According to HSE06, NaYO2 (C2/c) has a volume of 14 Å³/atom. In the lab, it shows a volume of 13.62 Å³/atom (diffraction).
According to r2SCAN, Co4Pt (I4/m) has a volume of 12 Å³/atom.
At the r2SCAN level, Hf5AgBi3 (P63/mcm) shows a volume of 22 Å³/atom.
At the HSE06 level, Ba3Ta2O8 (R-3m) shows a volume of 18 Å³/atom.
According to r2SCAN, NaFe6Ge6 (Immm) has a volume of 14 Å³/atom.
At the r2SCANh level, RbCu2S3 (Cmcm) shows a volume of 22 Å³/atom.
According to r2SCAN, Ba6Ca7H26 (P-1) (no spin) has a volume of 15 Å³/atom.
According to r2SCAN, LiMgAl2 (F-43m) has a volume of 17 Å³/atom.
According to HSEsol, HfMoSb4 (Cm) has a volume of 22 Å³/atom.
At the r2SCAN level, Sc2NiSi (Amm2) shows a volume of 17 Å³/atom.
At the r2SCAN level, La2IrO6 (P212121) shows a volume of 15 Å³/atom.
According to r2SCAN, ordered ZrSb0.5P0.5 (P63/mmc) has a volume of 21 Å³/atom.
According to r2SCAN+U, SrMnP2O7 (P21/c) has a volume of 13 Å³/atom.
According to r2SCAN, Ta4NbRe3 (Pmmm) has a volume of 17 Å³/atom.
At the r2SCAN level, 6H-BaFeO3 (P63/mmc) shows a volume of 12 Å³/atom. In the lab, BaFeO3 (R3m) shows a volume of 13.08 Å³/atom (293 K, diffraction).
At the r2SCANh level, Rb4As2S5 (Cm) shows a volume of 34 Å³/atom.